vdW-DF3-opt1 gives Cu2CdGeS4 (I-42m) an energy of formation of -0.50 eV per atom.
GGA-PBEsol predicts that Rb4ZnP2 (R-3m) has an elastic constant C13 of 7.31 GPa, an elastic constant C33 of 39.24 GPa, an elastic constant C44 of 4.64 GPa, a Poisson's ratio (Hill average) of 0.297, a longitudinal speed of sound in a polycrystal of 2.969 km/s and a transverse speed of sound in a polycrystal of 1.595 km/s.
HSE06 hybrid DFT predicts that cubic double perovskite Sr₂MnWO₆ (Fm3̄m) has a calculated band gap of 2.08 eV.
r2SCAN meta-GGA predicts that rhombohedral NaBe₄Sb₃ (R3̄m) has a calculated band gap of 0.00 eV.
r2SCAN+rVV10 gives hexagonal WS₂ (tungsten disulphide) (P6₃mc) (at the lattice parameters of SnS₂) (remark: without LO-TO splitting) a top optical phonon of 328 cm⁻¹. When unstrained WS2 (P63/mmc) is measured, the highest zone-centre phonon is 438.3 cm⁻¹ (powder, 300 K, infrared reflectance).
LDA (VWN) predicts that tetragonal Gd₃ZrO (P4̄m2) has a density of states within about 0.4 eV of the Fermi level of 1.125 states/eV per atom and a largest spin moment on one atom of 6.962 μB.
HSE03 gives monoclinic CoAlSi (P2₁/m) a bulk modulus of 157 GPa.
r2SCAN meta-GGA gives orthorhombic Sc₂AlN₃ (Cmcm) a density of 4.203 g/cm³, a mean distance to the nearest neighbour of 2.086 Å, a lattice constant a of 4.424 Å, a lattice constant b of 12.90 Å, a lattice constant c of 4.401 Å and a mean distance from the Al site to its 6 nearest neighbours of 2.150 Å.
r2SCAN meta-GGA predicts that tetragonal V₂Ga (I4/mmm) (at the lattice parameters of V₂Al) (remark: doubtful) has a Drude plasma energy (along c) of 2.030 eV.
r2SCAN meta-GGA predicts that orthorhombic AuAl (Pnma) has a density of states within about 0.2 eV of the Fermi level of 0.223 states/eV per atom.
PET-MAD-S 1.6 (machine-learned potential) gives monoclinic Be₂CdZnSe₂S₂ (C2) (remark: without LO-TO splitting) a top optical phonon of 545 cm⁻¹.
r2SCAN meta-GGA predicts that tetragonal KGaSe₂ (I4̄2d) has a volume of 28.9 Å³ per atom.
HSE12s predicts that wurtzite magnesium telluride ((0001)-plane biaxial strain: +1.5%) has a calculated smallest direct gap of 3.155 eV, an energy relative to the unstrained cell of 3.042 meV/atom and a mean in-plane stress, positive in tension of 0.969 GPa. Experiment gives unstrained MgTe (β, wurtzite, P63mc) a band gap of 3.49 eV (direct).
SevenNet-l3i5 (machine-learned potential) predicts that orthorhombic BaInGa₂Ge (Imm2) (remark: without LO-TO splitting) has a top optical phonon of 146 cm⁻¹.
HSE06 hybrid DFT predicts that trigonal MgYIr₂Ga₂ (P3̄m1) ((0001)-plane biaxial strain: -2%) has a density of states within about 0.2 eV of the Fermi level of 0.174 states/eV per atom, an energy relative to the unstrained cell of 15.34 meV/atom and a mean in-plane stress, positive in tension of -7.084 GPa.
PBE0-1/3 gives tetragonal In₃BSb₄ (I4̄2m) a calculated smallest direct gap of 1.592 eV.